1. LiCaPt2Si2 (space group P-3m1): DFT-r2SCAN visible light transmission (VLT) through a 10 nm film 37 %
2. BaSrTiSe4 (space group P21/m): r2SCAN+SOC undoped thermopower at 900 K with ∇T along the direction of best electrical conduction 749 μV/K, intrinsic S at T = 900 K along the principal axis with the second-largest σ -555 μV/K, thermoelectric power of the undoped crystal along its least conducting principal axis at 900 K 150 μV/K
3. MgSiAs2(101) on CuFeO2(01-12): r2SCAN+rVV10 dipole potential step across the interface -0.01 eV
4. Cu2InBr8 (space group C2/m): DFT-HSE06 theoretical band gap E_g 0.42 eV
5. Fe2Pd3Pt2 (space group C2/m): DFT-r2SCAN main component V_zz of the EFG tensor at Pt 8.38 ×10²¹ V/m², asymmetry parameter η of the Pt EFG tensor 0.24
6. Cr0.125W0.875Te2 (space group P63/mmc), disordered solid solution: r2SCAN+rVV10 alloy formation energy relative to the end members 13.4 meV per atom, solid-solution interaction parameter W 0.368 eV per shared site, net magnetic spin moment μ_spin 0.00 μB/atom
7. RbLiMoO4 (space group Cc): DFT-r2SCAN root-mean-square displacement of rubidium atoms along a at 298 K 0.156 angstrom, r.m.s. amplitude of vibration of rubidium parallel to the b axis at 298 K 0.161 angstrom, root-mean-square displacement of rubidium along the c axis at 298 K 0.145 angstrom, root-mean-square displacement of lithium atoms along a at 298 K 0.138 angstrom, r.m.s. amplitude of vibration of lithium parallel to the b axis at 298 K 0.138 angstrom, root-mean-square displacement of lithium along the c axis at 298 K 0.133 angstrom
8. Ca2FeAgN (space group P4/mmm): r2SCAN+SOC orbital moment of Fe for a-axis magnetisation 0.025 Bohr magnetons
9. Ba4YIr3O12 (space group C2/m): DFT-r2SCAN theoretical E_g^SOC 0.15 eV
10. AlInAs2(001) [zincblende (100)]/MgSiAs2(001) heterojunction, fit 2: r2SCAN+rVV10 with dielectric-dependent hybrid r2SCAN band edges (remark: not checked against measurements) valence band offset ΔE_v (positive if lower in MgSiAs2) 0.18 eV, conduction band offset ΔE_c (positive if lower in MgSiAs2) -0.20 eV
11. Cr3CAs (space group Cmcm): r2SCAN+SOC magneto-crystalline anisotropy energy density K_MCA 0.17 MJ/m³, magnetocrystalline energy 0.023 meV per magnetic atom, μ₀H_a 0.79 T, magnetic hardness parameter κ 0.84, BH_max limit 61 kJ/m³
12. NbSe3(001) on CaWO4(001): r2SCAN+rVV10 shortest interatomic distance across the interface 2.82 angstrom, dipole potential step across the interface -0.11 eV
13. ScHf2Ti3 (space group P-62m): DFT-r2SCAN average partial charge on titanium by Bader partitioning 0.21 e
14. NbFeAl2 (space group P4/mmm): r2SCAN+SOC Fe orbital moment for magnetization along the c axis 0.039 Bohr magnetons, orbital moment of Fe for a-axis magnetisation 0.038 Bohr magnetons
15. Ti3MnIr2 (space group P4/mmm), 193Ir Mössbauer spectrum: DFT-r2SCAN Mössbauer quadrupole splitting of iridium -1.07 mm/s, main component V_zz of the EFG tensor at Ir -6.96 ×10²¹ V/m², asymmetry parameter η of the Ir EFG tensor 0.00
16. Hf4MnN2 (space group Cmcm): r2SCAN+SOC orbital moment of Mn for a-axis magnetisation -0.010 Bohr magnetons
17. Ba4Pd3Pt (space group Pmm2): DFT-r2SCAN main component V_zz of the EFG tensor at Pt 18.0 ×10²¹ V/m², asymmetry parameter η of the Pt EFG tensor 0.72
18. Ti2CrNi (space group P4/mmm): r2SCAN+SOC magneto-crystalline anisotropy energy density K_MCA -0.062 MJ/m³, magnetocrystalline energy -0.021 meV per magnetic atom
19. Y2PtAg (space group Pmc21): DFT-r2SCAN main component V_zz of the EFG tensor at Pt -18.7 ×10²¹ V/m², asymmetry parameter η of the Pt EFG tensor 0.63
20. PdAuF6 (space group P21/c): DFT-r2SCAN main component V_zz of the EFG tensor at Au -29.5 ×10²¹ V/m², asymmetry parameter η of the Au EFG tensor 0.14, magnitude of e²qQ/h at the Au site 391 MHz, highest ν_NQR(Au) 196 MHz
21. CuNbO3 (space group P21/c), Ho at the Cu position: r2SCAN with HSE06 band edges (remark: further charges may be stable; 4f levels left out) (+/0) CTL above the VBM 1.81 eV
22. orthorhombic Al2Mo3O12, point defect Mo_Al, at the chemical potential limit most favorable to the defect: r2SCAN with HSE06 band edges E_f(q = 0, E_F = E_VBM) 0.83 eV
23. A15 Nb3Sn (space group Pm-3n): MS2 mean atomic volume 18.4 Å3/atom [experimental value: volume = 18.42 Å³/atom (diffraction)]
24. Ca3GaAs3 (space group Pnma): r2SCAN+SOC (remark: The undoped crystal's own electrons and holes change the coefficient by 10 μV/K or more up to 10¹⁹ per cm³ at 900 K, and the second set's often at heavier doping and lower temperature too. Those values hang on the gap, and on giving electrons and holes the same relaxation time. r2SCAN usually makes a gap too narrow. HSE06 gives these bands a gap of 0.95 eV) undoped electrical conductivity over relaxation time at 300 K 3.2e-06 ×10¹⁸ per Ω m s
25. AuBiAs2 (space group C2/m): DFT-r2SCAN main component V_zz of the EFG tensor at Au -18.6 ×10²¹ V/m², asymmetry parameter η of the Au EFG tensor 0.83, magnitude of e²qQ/h at the Au site 247 MHz, highest ν_NQR(Au) 137 MHz
26. CaFeNiGe2 (space group I-4m2): DFT-r2SCAN Curie–Weiss temperature -128 K
27. bilayer with SnS2 on top of PbI2: r2SCAN+rVV10 interlayer dipole step 0.061 eV
28. Pr3OsI3 (space group P21/m), 189Os Mössbauer spectrum: r2SCAN+rVV10 e²qQ for Os -6.60 mm/s, main component V_zz of the EFG tensor at Os -9.27 ×10²¹ V/m², asymmetry parameter η of the Os EFG tensor 0.32
29. Sc4CoNi3 (space group P4/mmm): r2SCAN+SOC magneto-crystalline anisotropy energy density K_MCA -0.039 MJ/m³, magnetocrystalline energy -0.030 meV per magnetic atom
30. rock-salt PbSe, negative charge carriers (e⁻): r2SCAN+SOC (remark: The undoped crystal's own electrons and holes change the coefficient by 10 μV/K or more up to 10¹⁸ per cm³ at 300 K, up to 10¹⁹ at 600 K and up to 10¹⁹ at 900 K, and the second set's often at heavier doping and lower temperature too. Those values hang on the gap, and on giving electrons and holes the same relaxation time. r2SCAN usually makes a gap too narrow. HSE06 gives these bands a gap of 0.14 eV) maximum PF/τ at 900 K 50 ×10¹⁰ W/(m K² s)
31. Zn3(AsO4)2·4H2O (space group P-1), holes: HSE06+SOC (remark: The holes are so heavy that they may hop rather than move in bands, which the calculation assumes) absolute Seebeck coefficient S(T = 900 K) at doping level N = 1e+18 cm⁻³ 878 μV/K, absolute Seebeck coefficient S(T = 900 K) at doping level N = 1e+19 cm⁻³ 680 μV/K, absolute Seebeck coefficient S(T = 900 K) at doping level N = 1e+20 cm⁻³ 482 μV/K, absolute Seebeck coefficient S(T = 900 K) at doping level N = 1e+21 cm⁻³ 284 μV/K
32. RbHg(HF2)F4 (space group P-1): DFT-r2SCAN magnitude of e²qQ/h at the Hg site 124 MHz, highest ν_NQR(Hg) 62.9 MHz, main component V_zz of the EFG tensor at H 0.63 ×10²¹ V/m², highest ν_NQR(H) 0.033 MHz